Computed values

PBE+D3 run on Cd1 S1 Se2 Zn2 (No. 1) (remark: doubtful: it includes the strain energy of another functional's geometry) finished: mixing energy relative to Cd3SSe2 and Zn3SSe2 in the R3 structure = 2.982 meV per atom
r²SCAN+rVV10 run on Bi1 Ge1 Sb1 Se4, two-dimensional (2D) nanosheet (remark: doubtful) finished: conduction band minimum below the vacuum level = 4.8 eV
vdW-DF-cx run on Cr1 N1 Nb1 (No. 129), (100) facet, 7.5 Å thick (remark: doubtful) finished: total magnetic moment per atom = 0.2 Bohr magnetons per atom
DFT (PBE) run on C2 Si1 W1 (No. 186), (11-20) facet, 4.7 Å thick finished: work function φ = 4.7 eV
DFT (PBE) run on ordered Mg0.5Hg0.5Se0.75Te0.25 (No. 156), substitutional bismuth on the tellurium site (Bi_Te), 1 of 4 replaced (remark: doubtful: the moment doesn't fit the electron count, so bands are partly filled on this k-mesh) finished: total spin magnetic moment of the cell = 0.667 μB, largest on-site spin moment = 0.146 μB
PBE+D3(BJ) run on Pt3 S1 Se7 Ti1 (No. 6) (remark: doubtful: it relaxed to a cell whose proportions differ from the given one's by over 8%) finished: DOS near EF (about ±0.4 eV) = 0.229 states/eV per atom
TPSS run on B20 RuGe (No. 198), (001) facet, 4.9 Å thick finished: work function φ = 4.7 eV
DFT (PBEsol) run on ordered Ga0.5Al0.5, (10-10)-cut slab, slab thickness ca. 8 Å, Miller indices {211} in the underlying cubic lattice, Zn substitution at the outermost Al positions (remark: doubtful) finished: DOS near EF (about ±0.2 eV) = 0.460 states/eV per atom
GFN1-xTB (tight binding) run on ordered AlP0.25Sb0.25As0.5 (No. 82) finished: VRH shear modulus G = 27.61 GPa, Young's modulus E in the Hill approximation = 73.21 GPa, highest Γ-point phonon frequency of the simulation cell = 400.5 cm-1, νH = 0.326, hardness (Vickers, empirical estimate) = 4.169 GPa, longitudinal wave velocity of the polycrystalline aggregate = 5.292 km/s
DFT (PBEsol) run on Zr3W2Si3 (P63/mcm), neutral Zr-on-W antisite, 32-atom cell, from the pure elements finished: formation energy E_f = -0.5 eV
r2SCAN meta-GGA run on AuPdZn2 (Fm-3m), (110) surface, 8.8 Å film (remark: doubtful) finished: DOS near EF (about ±0.2 eV) = 0.337 states/eV per atom
DFT (PBEsol) run on Mo1 Ta3 W4 (No. 6) finished: mean atomic volume = 17 Å³/atom
HSE06 hybrid DFT run on Al2 In1 P3 (No. 44), (010) facet, 11.9 Å thick finished: calculated energy band gap = 1.8 eV
mBJ run on ordered Zn0.5Cd0.5Al2Se4 (No. 5) finished: effective mass of electrons = 0.25 m_e
DFT-LDA run on As1 Ca4 I2 P1 (No. 12), (010) facet, 8.7 Å thick (remark: doubtful: it includes the strain energy of another functional's geometry) finished: γ_surf = 0.8 J/m^2
DFT (PBEsol) run on Al1 N1 (No. 225) finished: lattice parameter a = 4.045 Å, density = 4.114 g cm⁻³, average nearest-neighbor distance ⟨dNN⟩ = 2.022 Å, smallest interatomic separation = 2.022 Å; vs measured: a = 4.045 Å (powder); Al1 N1 (hexagonal, P63mc): density 3.26 g/cm³ (theoretical)
DFT (PBE) run on Ag3 Cu1 O2 (No. 166) finished: mean atomic volume = 17 Å³/atom
SevenNet-0 (machine-learned potential) run on InGaAlAs3 (P3m1) finished: stiffness matrix element C44 = 18.66 GPa
HSE06@PBE run on ordered In0.5Al0.5N (No. 160), (11-20) facet, 6.6 Å thick finished: conduction band minimum below the vacuum level = 4.1 eV
HSE06@PBE run on Bi2 S1 Te2 (No. 160), two-dimensional (2D) nanosheet, 1-layer-thick film (remark: doubtful) finished: valence band maximum below the vacuum level = 5.6 eV
DFT (PBEsol) run on hexagonal La2O2S finished: formation energy per atom = -3.2 eV/atom; vs measured: formation enthalpy -1724 kJ/mol, or -3.573 eV/atom (powder, average of compiled experimental values)
DFT (PBEsol) run on Al6 Cu1 Ru2 (No. 12), (100) facet, 12.5 Å thick finished: DOS near EF (about ±0.2 eV) = 0.371 states/eV per atom
DFT (PBE) run on Ge1 Si1 W1 (No. 63) finished: lowest optical phonon frequency at Γ (imaginary shown as negative) = 122.1 cm-1
DFT (PBE) run on Heusler-type Mn3Si (remark: doubtful) finished: mean atomic volume = 11 Å³/atom; vs measured: volume 11.71 Å³/atom (diffraction)